Computed values

Task: estimate the rev-vdW-DF2 result for SnMgS2 (P4mm).
Answer: formation energy -0.80 eV per atom

Q: What does GGA-PBEsol give for monoclinic PbCs2GeO4 (C2, No. 5)?
A: The volume is 24.0 Å³ per atom.

Task: estimate the GGA-PBE result for monoclinic Ga2InYO6 (Cm, No. 8) (uniaxial strain ∥ [100]: -2.4%).
Answer: lattice constant a 12.10 Å, lattice constant b 3.402 Å, lattice constant c 6.189 Å, density 5.768 g/cm³, mean distance to the nearest neighbour 1.962 Å and shortest distance from Ga to its first shell of neighbours 1.854 Å

Task: estimate the GGA-PBEsol result for tetragonal Sn2CaSrO6 (I-42m, No. 121).
Answer: density 5.933 g/cm³, mean distance to the nearest neighbour 2.145 Å, lattice constant a 5.609 Å, lattice constant c 8.204 Å and mean distance from the Ca site to its 8 nearest neighbours 2.619 Å

Q: What does HSEsol give for α-GeTe (R3m)?
A: The calculated smallest direct gap is 0.726 eV.

Task: estimate the GGA-PBE result for monoclinic NiCo6Fe7 (P2/m, No. 10) (+1% (001) biaxial strain, out-of-plane dimension fixed).
Answer: magnetic moment 2.21 μB per atom

Q: What does HSE06@PBE give for orthorhombic AlGa3P2Sb2 (Pmm2, No. 25) (remark: doubtful: the step to a band edge, which was taken from another method's bands, may not hold here)?
A: The calculated smallest direct gap is 0.886 eV.

Task: estimate the GGA-PBEsol result for tetragonal NbBiSr2O6 (I4/m, No. 87).
Answer: calculated smallest direct gap 2.115 eV

Q: What does DFT-LDA give for trigonal PdTeSe (P3m1, No. 156) (remark: doubtful)?
A: The mean Fermi velocity is 5.887 10⁵ m/s.

Q: What does GGA-PBE give for tetragonal CuBa2Tl2O6 (I4/mmm, No. 139) (uniaxial strain ∥ [110]: +3%)?
A: The density of states within about 0.4 eV of the Fermi level is 0.119 states/eV per atom, the energy relative to the unstrained cell is 4.039 meV/atom and the uniaxial stress, positive in tension is 2.626 GPa.

Q: What does r²SCAN give for In2AlN2As (P3m1)?
A: The volume is 17.8 Å³ per atom.

Task: estimate the r²SCAN result for a 2D sheet of ScSbSeTe2 (under an in-plane biaxial strain of +1%) (remark: doubtful).
Answer: ionization energy 5.45 eV

Q: What does PET-MAD-S 1.6 (machine-learned potential) give for monoclinic Sn3Ge4Si3 (Cm, No. 8)?
A: The volume is 25.5 Å³ per atom.

Task: estimate the PET-MAD-S 1.6 (machine-learned potential) result for monoclinic MoW2VSi8 (P2/m, No. 10).
Answer: volume 13.1 Å³ per atom

Q: What does DFT-LDA give for cubic Cu3S4 (Fd-3m, No. 227)?
A: The density of states within about 0.4 eV of the Fermi level is 0.789 states/eV per atom.

Q: What does PET-MAD-S 1.6 (machine-learned potential) give for tetragonal GaYN2 (P4/mmm, No. 123)?
A: The shear modulus (Hill average) is 119.4 GPa, the Young's modulus (Hill average) is 292.9 GPa, the elastic constant C11 is 348.9 GPa, the elastic constant C12 is 89.45 GPa, the elastic constant C13 is 96.32 GPa and the elastic constant C33 is 346.0 GPa.

Q: What does PBE+D4 give for cotunnite-type CaF2?
A: The volume is 12.9 Å³ per atom.
Experiment gives CaF2 (Fm-3m) a volume of 13.58 Å³/atom (diffraction).

Task: estimate the MACE-MPA-0 (machine-learned potential) result for ilmenite MnCoO3 (-1.6% equibiaxial strain in (0001)) (remark: not the ground state).
Answer: volume 10.2 Å³ per atom

Q: What does GGA-PBEsol give for W2MoSi6 (C222) (at 10 GPa)?
A: The longest distance from W to its first shell of neighbours is 2.627 Å and the change in volume is -3.907 %.

Q: What does DFT-LDA give for cubic In2O (Pn-3m, No. 224) (remark: doubtful)?
A: The elastic constant C11 is 82.98 GPa and the elastic constant C12 is 54.92 GPa.

Task: estimate the PET-OMat-S (machine-learned potential) result for rhombohedral AgNi3Li3O8 (R-3m, No. 166) (under 5 GPa pressure).
Answer: volume 9.3 Å³ per atom

Q: What does rev-vdW-DF2 give for orthorhombic MoWSTe3 (Imm2, No. 44)?
A: The formation energy is -0.29 eV per atom.

Q: What does PW91 give for orthorhombic Ta3WO8 (Pmmm, No. 47)?
A: The volume is 11.8 Å³ per atom.

Task: estimate the PBE+D3(BJ) result for trigonal Zr2Hf3Se6Te4 (P3m1, No. 156).
Answer: density of states within about 0.4 eV of the Fermi level 0.245 states/eV per atom